## Y$_3$ZnAl$_3$Si$_2$ [P$\bar{6}$2m, No. 189]
LDA results
formation energy: -0.7 eV per atom

## HfTiNi6 [Cmmm]
SevenNet-0 (machine-learned potential) results
formation energy: -0.5 eV per atom

## NaZnAsO$_4$ [I$\bar{4}$, No. 82], [100] axis strained uniaxially by +2%
HSE06+BSE results
binding energy of the lowest direct exciton: 0.721 eV
energy of the lowest bright exciton: 4.469 eV
refractive index at 589 nm with excitons: 1.784

## ordered Cs$_{0.5}$Rb$_{0.5}$AsF$_4$ [C2, No. 5]
SevenNet-l3i5+D3(BJ) (machine-learned potential) results
volume: 20 Å³ per atom

## YCo$_2$Si$_2$ [I4/mmm, No. 139], cell parameters taken from YAu$_2$Si$_2$
PBEsol+DMFT results
largest lasting moment of a d shell in the paramagnet: 0.414 μB
largest instantaneous moment of a d shell: 1.435 μB
mass enhancement of the quasiparticles: 1.676

## MgNi$_2$In [P6$_3$/mmc, No. 194]
TPSS results
energy relative to the Fm-3m structure: 45.20 meV/atom

## CdPbBr6 [R-3]
PBEsol results
remark: doubtful: the gap is so narrow that the bands may be inverted
hole mass (harmonic mean over directions): 0.352 m_e

## ordered Ge$_{0.75}$Si$_{0.25}$ [Pmma, No. 51], (010) biaxial strain, ε = -3%
GFN1-xTB (tight binding) results
remark: without LO-TO splitting
highest zone-center phonon: 348 cm⁻¹

## Cd5S4Se [Cm], +1.5% uniaxial strain along [010]
PBEsol results
lowest optical phonon at the zone centre (negative if imaginary): 41.17 cm⁻¹

## monoclinic Sn3TeSeI2 [Cm]
PBEsol results
transverse speed of sound in a polycrystal: 1.360 km/s
elastic Debye temperature: 138.3 K

## CuAgGaBO4 [I-4]
PBEsol+D3(BJ) results
remark: doubtful: it includes the strain energy of another functional's geometry
energy of mixing from Ag2GaBO4 and Cu2GaBO4 in the I-4 structure: -3.050 meV/atom

## Ti2Pt2SiGe [P-4m2]
vdW-DF-C09 results
volume: 17 Å³ per atom

## ordered Ca$_3$Al$_{1.5}$Ga$_{0.5}$As$_4$ [P1, No. 1]
r2SCAN results
formation energy: -1.1 eV per atom

## ferruccite (NaBF$_4$)
PBEsol results
remark: without LO-TO splitting
highest zone-center phonon: 1085 cm⁻¹

## LaAuS$_3$ [P2$_1$/m, No. 11]
r²SCAN+D3(BJ) results
remark: doubtful: it includes the strain energy of another functional's geometry
formation energy: -1.3 eV per atom

## Nb$_3$Ru [Immm, No. 71]
PET-OMAD-S (machine-learned potential) results
volume: 16 Å³ per atom

## Sr$_3$Cu$_2$Mg$_2$P$_4$ [P$\bar{3}$m1, No. 164]
r²SCAN+SOC results
electron effective mass: 0.63 electron masses

## SnPt$_2$S$_2$Te$_4$ [C2/m, No. 12]
r²SCAN+rVV10 results
formation energy: -0.4 eV per atom

## ZrTaNb [I4mm, No. 107]
PBEsol results
elastic Debye temperature: 256.6 K

## AlB2-type NbB2 [P6/mmm]
PBEsol results
formation energy: -0.8 eV per atom
measured: formation enthalpy -180 kJ/mol (give or take 0.016, one of five measurements, from −0.60 to −0.85 eV, at 298 K)

## Co$_3$Nb$_2$O$_8$ [P$\bar{1}$, No. 2]
PBEsol results
bulk modulus: 180 GPa

## Lu$_2$BiAsO$_8$ [C2, No. 5], (001) biaxial strain, ε = -2.4%
PET-OMat-S (machine-learned potential) results
energy relative to the unstrained cell: 11.19 meV/atom
mean in-plane stress, positive in tension: -6.235 GPa

## Sr$_2$H$_3$Br [P$\bar{3}$m1, No. 164]
WC results
volume: 17 Å³ per atom

## Ag3Au2Zn [P4/mmm]
PBEsol results
resistivity times mean free path, ρλ (along c): 9.756 10⁻¹⁶ Ω m²

## LiScCl$_4$ [P2/m, No. 10]
TASK results
remark: doubtful
hole mass (harmonic mean over directions): 2.378 m_e

## CdSiBi2 [I-42d], +2% uniaxial strain along [100], other dimensions held
r2SCAN results
energy relative to the unstrained cell: 2.463 meV/atom
uniaxial stress, positive in tension: 1.161 GPa

## C5Ge2Si3 [R3m]
LAK results
remark: doubtful: it includes the strain energy of another functional's geometry
formation energy: 0.7 eV per atom

## ordered Mg$_{0.5}$Cd$_{0.25}$Zn$_{0.25}$Se [Pmm2, No. 25]
PBEsol results
remark: doubtful
hole mass (harmonic mean over directions): 0.376 m_e

## L12 PtNi$_3$ [Pm$\bar{3}$m, No. 221]
PET-OMat-S (machine-learned potential) results
formation energy: -0.1 eV per atom

## ordered Ga$_{0.25}$Al$_{0.75}$As$_{0.75}$Sb$_{0.25}$ [Amm2, No. 38]
MACE-MPA-0 (machine-learned potential) results
bulk modulus: 66 GPa

## Co$_3$Ir$_3$Ni$_2$Si$_4$ [I$\bar{4}$2m, No. 121]
HSEsol results
bulk modulus: 235 GPa

## Hf2AlN [C2/m]
BEEF-vdW results
calculated band gap: 0.0 eV